- InAl2Bi3 [Imm2], on the lattice of InAl2Sb3: SOGGA11-X computed direct gap E$_g$,dir 1.518 eV
- Cd$_5$ZnS$_4$Se$_2$ [P3m1, no. 156]: GLLB-SC computed direct gap E$_g$,dir 1.615 eV
- CaF2 [Fm-3m], +1.12% shear strain between [110] and [001]: DD-r2SCANH computed direct gap E$_g$,dir 13.03 eV [observed: unstrained CaF2 (Fm-3m): smallest direct gap 12.1 eV (far-UV reflectance)]
- GaSiO3 [P-31m], +1.5% shear strain between [0001] and [11-20]: DSH computed direct gap E$_g$,dir 6.993 eV
- AgSnCl$_3$ [P1, no. 1]: ωB97X computed direct gap E$_g$,dir 8.633 eV
- K2ZnGeCl6 [R3]: HISS computed direct gap E$_g$,dir 5.368 eV
- zinc-blende SiGe [F-43m], +1.5% biaxial strain in the (111) plane: DFT (r2SCAN) computed direct gap E$_g$,dir 1.706 eV
- MgPb$_2$I$_6$ [C2/m, no. 12]: HSE06+D3(BJ) computed direct gap E$_g$,dir 3.244 eV, hole effective mass (harmonic mean over directions) 0.572 m₀, isotropic shear modulus μ (Hill approximation) 8.10 GPa, aggregate Young's modulus Y (VRH) 21.09 GPa, polycrystalline Poisson's ratio ν (Hill average) 0.302
- Ga$_4$AlAs$_3$N$_2$ [C2, no. 5], at 8 gigapascals: GLLB-SC computed direct gap E$_g$,dir 1.677 eV
- MgZnO2 [Pmmn]: optB88-vdW computed direct gap E$_g$,dir 2.834 eV [observed: MgZnO2 (alloy, P63mc): band gap 4.5 eV (film)]
- PbSnSSe [R$\bar{3}$m, no. 166]: hybrid DFT (HSE06) computed direct gap E$_g$,dir 0.225 eV
- ordered Al$_{0.75}$In$_{0.25}$As [P$\bar{4}$3m, no. 215], at 1.5 gigapascals: hybrid DFT (HSE06) computed direct gap E$_g$,dir 2.196 eV
- cinnabar (HgS), (11$\bar{2}$0) plane strained biaxially by +0.8%: HSE06+D3(BJ) computed direct gap E$_g$,dir 2.216 eV, energy relative to the unstrained structure 0.525 meV/atom, avg. in-plane stress (+ = tension) 0.473 GPa [observed: unstrained HgS (cinnabar (alpha), P3121): band gap 2.1 eV (direct)]
- ordered Zn$_{0.5}$Cd$_{0.5}$S$_{0.5}$Se$_{0.5}$ [Cm, no. 8], (001) plane strained biaxially by +0.5%: HISS computed direct gap E$_g$,dir 2.555 eV [observed: Zn0.5Cd0.5S0.5Se0.5 (wurtzite, P63mc): band gap 2.45 eV (film, 300 K, optical transmission)]
- ordered NaBa$_{0.5}$Sr$_{0.5}$P [P$\bar{4}$m2, no. 115]: hybrid DFT (HSE06) computed direct gap E$_g$,dir 2.027 eV
- K3AgO2 [Ibam]: revM11 computed direct gap E$_g$,dir 7.888 eV
- Mg$_5$HgS$_2$Se$_2$Te$_2$ [P1, no. 1]: vdW-DF3-opt1 computed direct gap E$_g$,dir 1.325 eV
- Pb2H2O2ClBr [P3m1]: DSH computed direct gap E$_g$,dir 5.101 eV
- BaCuBiTe$_3$ [P2$_1$/m, no. 11]: PBEsol+D3(BJ)+U computed direct gap E$_g$,dir 0.894 eV
- Pb2CdSnSe4 [R3m]: hybrid DFT (HSE06) computed direct gap E$_g$,dir 0.566 eV
- Y$_2$O$_2$Te [I4/mmm, no. 139], (110) plane strained biaxially by -1.6%: B3PW91 computed direct gap E$_g$,dir 3.509 eV
- 2H-AgAlO$_2$, applied [11$\bar{2}$0]–[0001] shear of +1.12%: PBE0 computed direct gap E$_g$,dir 4.904 eV
- ordered In$_{0.5}$Ga$_{0.5}$S$_{0.5}$Te$_{0.5}$ [Pm, no. 6]: DSH computed direct gap E$_g$,dir 1.824 eV
- In2Al2PAs3 [R3m], +3.38% shear strain between [1-100] and [11-20]: hybrid DFT (HSE06) computed direct gap E$_g$,dir 1.370 eV, energy relative to the unstrained structure 3.661 meV/atom, tangential stress 1.390 GPa
- CaBiAsO$_6$ [P312, no. 149], (11$\bar{2}$0) plane strained biaxially by +0.5%: WC computed direct gap E$_g$,dir 1.984 eV
- B-Ta$_2$O$_5$, ε$_{biax}$ = -1.5% in the (001) plane, all other strains zero: r2SCAN+SOC computed direct gap E$_g$,dir 3.953 eV [observed: unstrained Ta2O5 (Amm2): band gap 4.0 eV (powder, diffuse reflectance)]
- ordered AlP$_{0.25}$As$_{0.5}$Sb$_{0.25}$ [P$\bar{4}$2m, no. 111]: DFT (LDA) computed direct gap E$_g$,dir 0.540 eV
- Mg$_2$SiO$_4$ [P$\bar{3}$m1, no. 164], (0001) plane strained biaxially by +1%: evGW0@r2SCAN computed direct gap E$_g$,dir 7.967 eV [observed: unstrained Mg2SiO4 (forsterite, Pnma): band gap 8.4 eV (single crystal)]
- Cs2TiF4Cl2 [C2/m]: HISS computed direct gap E$_g$,dir 5.827 eV
- GeSiO4 [Cmmm], +3% shear strain between [001] and [100]: DFT (LDA) computed direct gap E$_g$,dir 3.382 eV
- ordered PbSnSeTe$_{0.5}$S$_{0.5}$ [Cm, no. 8], -1.6% [010] uniaxial strain: rSCAN (remark: doubtful: the cells may differ in a second way, such as a distortion that only some of them made, so their differences needn't come from the stated change) computed direct gap E$_g$,dir 0.437 eV
- CuCdInS$_3$ [Cm, no. 8]: r2SCAN0 computed direct gap E$_g$,dir 1.987 eV